{"formula": "NaTl₂InF₆", "sg": "#225", "xc": "DFT-HSE06", "calculated band gap [eV]": 5.5}
{"formula": "K₃CrO₄", "sg": "#42", "xc": "r2SCAN+U", "largest atomic moment [μB]": 0.77, "magnetisation [T]": 0.00, "lead of parallel spins over the best other order [meV per magnetic atom]": -1}
{"formula": "CsLi2Tl2Sn2", "sg": "R-3m", "xc": "DFT-r2SCAN", "volume [Å³ per atom]": 31}
{"formula": "Na2MgZnN2", "sg": "P-4m2", "xc": "DFT-r2SCAN", "magnetic moment [μB per atom]": 0.0}
{"formula": "CsNa₃Th₂F₁₂", "sg": "#147", "xc": "DFT-r2SCAN", "calculated least direct gap [eV]": 7.36}
{"formula": "Ga₃Al₂As₅", "sg": "#119", "xc": "DFT-r2SCAN", "formation energy [eV per atom]": -0.5}
{"formula": "CeIr₃Si₂", "sg": "#74", "xc": "DFT-PBE", "density [g/cm³]": 12.93, "energy above competing phases [meV/atom]": -22, "cohesive energy [eV/atom]": 6.84, "states at Fermi level [per eV per atom]": 0.91}
{"formula": "BaBe₂V₂O₈", "sg": "#147", "xc": "r2SCAN+rVV10", "formation energy [eV per atom]": -2.8}
{"formula": "SrCrTeO₆", "sg": "#5", "case": "bands: r2scan", "xc": "DFT-r2SCAN", "width W of the frontier d bands [eV]": 0.96, "strongest hopping in the frontier d bands [eV]": 0.101, "spread of the frontier d orbitals' levels [eV]": 0.36}
{"formula": "Cs2PdAs2", "sg": "Cmcm", "xc": "r2SCAN+rVV10", "formation energy [eV per atom]": -0.7}
{"formula": "Na₂LiVH₆", "sg": "#14", "xc": "DFT-r2SCAN", "formation energy [eV per atom]": -0.2}
{"formula": "Zr₂FeSb₂", "sg": "#31", "xc": "DFT-r2SCAN", "largest atomic moment [μB]": 2.01, "magnetisation [T]": 0.00, "size of the spin polarisation at Fermi level [%]": 0.0, "lead of parallel spins over the best other order [meV per magnetic atom]": -21.5}
{"formula": "NaOsO₃", "sg": "#62", "xc": "DFT-r2SCAN", "density [g/cm³]": 8.03, "cohesive energy [eV/atom]": 4.98}
{"formula": "KTlAl2O4", "sg": "R-3m", "xc": "DFT-r2SCAN", "calculated band gap [eV]": 2.9}
{"formula": "KAgF4", "sg": "C2/m", "xc": "DFT-r2SCAN", "density [g/cm³]": 3.65, "energy above competing phases [meV/atom]": 18, "cohesive energy [eV/atom]": 3.11, "experiment": "KAgF4 (KBrF4 type, I4/mcm): density = 3.81 g/cm³ (powder, X-ray density)"}
{"formula": "RbSbF6", "sg": "R-3", "xc": "DFT-HSE06", "formation energy [eV per atom]": -2.7}
{"formula": "Bi₃InSe₆", "sg": "#160", "xc": "DFT-HSE06", "calculated least direct gap [eV]": 0.98}
{"formula": "LiAlF₄", "sg": "#15", "xc": "DFT-HSE06", "calculated band gap [eV]": 9.8}
{"formula": "Tl₂In₄O₇", "sg": "#147", "xc": "r2SCAN+rVV10", "bulk modulus [GPa]": 97}
{"formula": "PbCl2-type EuF₂", "xc": "DFT-r2SCAN", "formation energy [eV per atom]": -4.1, "experiment": "EuF2 (Fm-3m): formation enthalpy = -1188 kJ/mol (298 K, Knudsen effusion with gas dissociation energy)"}
{"formula": "Cr₂VMoO₈", "sg": "#5", "xc": "r2SCAN+U", "largest atomic moment [μB]": 2.37, "magnetisation [T]": 0.66}
{"formula": "B2 NaCl", "xc": "DFT-HSE06", "calculated band gap [eV]": 5.4, "experiment": "NaCl (NaCl structure, Fm-3m): band gap = 8.5 eV (approximate value)"}
{"formula": "CsCoO₂", "sg": "#122", "xc": "DFT-r2SCAN", "magnetic moment [μB per atom]": 0.0}
{"formula": "RbCd(CO₃)F", "sg": "#188", "case": "gap: HSE06, wavelength: 589, thickness: 500", "xc": "DFT-r2SCAN", "calculated Kane energy of the transition across the least direct gap [eV]": 0.00}